Calculated properties

1. Sr2PtTeO6 (C2/m): r²SCAN bulk modulus 128 GPa
2. BaCsLiO7P2 (P21/c, no. 14): r²SCAN bulk modulus 37 GPa
3. Cu2GeK2S4 (P2/c, no. 13): r²SCAN bulk modulus 37 GPa
4. BaMg3 (Cmcm, no. 63): r²SCAN bulk modulus 23 GPa
5. cubic Br6Rb2Te: r2SCAN+rVV10 bulk modulus 17 GPa [experiment: bulk modulus 15.25 GPa (powder, synchrotron X-ray diffraction to 6.8 GPa)]
6. Ba2B6O9(OH)4 (P21): r²SCAN bulk modulus 67 GPa
7. InPt2Sn2 (P63/mmc, no. 194): r²SCAN bulk modulus 118 GPa
8. Sc5Se5Si (C2/m, no. 12): r²SCAN bulk modulus 73 GPa
9. PtAu4 (I4/m): r²SCAN bulk modulus 175 GPa
10. NbTa4W4 (I4/mmm, no. 139): r²SCAN bulk modulus 245 GPa
11. InNi2Sc6 (Immm, no. 71): r²SCAN bulk modulus 77 GPa
12. CaGaMg (Pmmn, no. 59): r²SCAN bulk modulus 41 GPa
13. AuNb2Ti (P4mm, no. 99): r²SCAN bulk modulus 164 GPa
14. As4La8SSe3 (R-3m, no. 166): r2SCAN+rVV10 bulk modulus 75 GPa
15. BaGe3Ni (Cmcm, no. 63): r²SCAN bulk modulus 71 GPa
16. TiGeO4 (Cmmm): r²SCAN bulk modulus 241 GPa
17. ClHoO3Te (Pnma, no. 62): r²SCAN bulk modulus 45 GPa
18. O9Se3Y2 (P63/m, no. 176): r²SCAN bulk modulus 12 GPa
19. AlB2Ru5Zr2 (P4/mbm, no. 127): r²SCAN bulk modulus 241 GPa
20. B2FeO6Sn (P-1, no. 2): r2SCAN+U bulk modulus 162 GPa
21. Fe2Zn3Zr3 (P-62m, no. 189): r²SCAN bulk modulus 107 GPa
22. Ti2Pd9Sn (P4/mmm): r²SCAN bulk modulus 186 GPa
23. MnTa2O6 (P42/mnm): r2SCAN+U bulk modulus 196 GPa
24. Ag5Ca6Sb (Immm, no. 71): r²SCAN bulk modulus 42 GPa
25. Bi4TiZr (I422, no. 97): r2SCAN+rVV10 bulk modulus 82 GPa
26. BeSb2 (C2/c, no. 15): r2SCAN+rVV10 bulk modulus 57 GPa
27. La5Mg2 (C2/m): r²SCAN bulk modulus 28 GPa
28. Ir2NiZn5 (I4/mmm, no. 139): r²SCAN bulk modulus 184 GPa
29. Ag4AlCa2Zn3 (P-4m2, no. 115): r²SCAN bulk modulus 66 GPa
30. AlTaZn (Amm2, no. 38): r²SCAN bulk modulus 168 GPa
31. C16H12N2S2 (P21/m, no. 11): r2SCAN+rVV10 bulk modulus 15 GPa
32. C16H20Co3N14O12 (P-1): r2SCAN+rVV10 bulk modulus 24 GPa